DFT results

Formula; Space group; System; Method; Remark; Result; expt.
Zr₅SiSb₂(100) surface; I4/mcm; -; DFT (r2SCAN); on (100), next to Zr; "DFT-r2SCAN reaction barrier for H₂O dissociation from the adsorbed molecular precursor 0.08 eV; r2SCAN dissociative adsorption energy of H₂O (adjacent fragments) -3.67 eV; r2SCAN saddle-point energy for H₂O dissociation -0.982 eV"; -
Ag₂HgGeS₄; Pc; pair: Ag Hg; PET-MAD, in a cluster expansion on structures that the potential relaxed and DFT didn't; -; "order–disorder transition temperature from an MLIP-based cluster expansion 340 K; onset temperature of the fully disordered phase (ML-potential cluster expansion) 680 K; proportion of antisites at 1000 K predicted by a cluster expansion of machine learning interatomic potential energies 62.7 %; chemical ordering energy from a cluster expansion fitted to a machine-learning potential 11 meV atom⁻¹"; -
monoclinic fergusonite-type HoNbO₄(010) surface; -; -; r2SCAN+rVV10; 4f levels left out; "depth of the conduction band minimum below the vacuum level in semilocal DFT 3.68 eV; semilocal ionisation potential IP = E_vac − EV 7.79 eV"; -
CaCdHf₂O₆; R3; -; DFT (r2SCAN); -; formation enthalpy -3.22 eV per atom; -
wurtsalt ZnZrN₂; P3m1; -; hybrid DFT (HSE06); -; "calculated direct band gap 3.93 eV; calculated E_gap with SO coupling 3.20 eV"; -
Nb₃VC₄; Cmmm; -; DFT (r2SCAN); -; volume per atom 10.8 A^3/atom; -
ScGeO; P4/nmm; -; DFT (r2SCAN); -; "density 4.73 g cm⁻³; ΔE vs. competing phases 88 meV atom⁻¹; atomisation energy per atom 5.84 eV per atom; N(EF) 0.18 per eV per atom"; -
CuAgAu₂; P4/mmm; -; DFT-LDA; -; formation enthalpy -0.06 eV per atom; -
CrNi15Si24; P3m1; (10-10) surface; DFT (r2SCAN); -; surface energy 1.54 J m-2; -
Pr₃Ni₄Ga₂; C2/m; -; DFT (r2SCAN); -; "density 7.68 g cm⁻³; ΔE vs. competing phases -4 meV atom⁻¹; N(EF) 0.71 per eV per atom"; -
MgIr₂O₆; P4₂/mnm; neutral V_O; DFT (r2SCAN); -; change in net spin moment caused by a single vacancy 0.01 μ_B; -
WC-type MoP(101̄0) surface; -; -; r2SCAN+rVV10; -; surface energy 2.60 J m-2; -
WRu5; P-62m; -; DFT (r2SCAN); -; "shear elastic modulus 196 GPa; Young's modulus of elasticity 492 GPa"; -
GdHfRh₂; Fm3̄m; -; DFT (r2SCAN); -; formation enthalpy -0.76 eV per atom; -
In6S7; P21/m; -; hybrid DFT (HSE06); -; calculated direct band gap 0.69 eV; band gap = 0.64 eV (single crystal, electrical conductivity and Hall coefficient against temperature)
Sc3P2Se; P-3m1; (10-12) surface; DFT (r2SCAN); -; Ead (intact NH₃, r2SCAN) -1.06 eV; -
HfGeSe; P4/nmm; -; DFT (PBEsol); -; "shear elastic modulus 81 GPa; Young's modulus of elasticity 198 GPa"; -
YAl; Pm3̄m; -; DFT (PBEsol); -; volume per atom 22.6 A^3/atom; -
KSb₂Se₄; P1̄; -; an optimally tuned hybrid (PBE-based, with a spin-orbit correction); -; calculated Eg^dir − Eg (optimally tuned hybrid) 0.30 eV; -
Gd₂GeB₂O₈; P2₁/c; -; DFT (r2SCAN); -; "shear elastic modulus 68 GPa; Young's modulus of elasticity 174 GPa"; -
Zr₂Ti₃Ge₅O₁₅; Pmm2; -; hybrid DFT (HSE06); -; "calculated direct band gap 2.49 eV; calculated E_gap with SO coupling 1.97 eV"; -
Mn₃Fe₉Co; P1; -; DFT (r2SCAN); -; "shear elastic modulus 71 GPa; Young's modulus of elasticity 180 GPa"; -
monoclinic Ni₄B₃(111̄) surface; -; spin-unpolarized; DFT (r2SCAN); -; E_vac − EF 4.80 eV; -
LaFe3(BO3)4; R32; (01-12) surface; r2SCAN+U; -; adsorption energy (E_ads) of OH 1.17 eV; -
YCuAs2; P4/nmm; (101) surface; DFT (r2SCAN); -; E_vac − EF 4.54 eV; -
η2-CuAl; -; -; r2SCANh; -; calculated bandgap 0.00 eV; band gap = 0 eV (metallic, no gap)
V2SiO7; Pa-3; -; DFT (r2SCAN); -; volume per atom 13.5 A^3/atom; -
KPt₂Se₃; R3̄m; -; r2SCAN+rVV10; -; "density 7.41 g cm⁻³; ΔE vs. competing phases -35 meV atom⁻¹; atomisation energy per atom 4.26 eV per atom"; -
Li₄GaF₇; F4̄3m; -; G0W0 from r2SCAN, before the exciton; -; calculated fundamental gap from G0W0 without electron–hole interaction 11.84 eV; -
CuGe₂P₃(131̄) surface; Cc; -; r2SCAN+rVV10; may be polar; surface energy 1.07 J m-2; -
Hf₃Te₄; C2/m; -; r2SCAN+rVV10; -; "shear elastic modulus 40 GPa; Young's modulus of elasticity 102 GPa"; -
InNbO₄(010) surface; P2/c; -; DFT (r2SCAN); -; surface energy 0.90 J m-2; -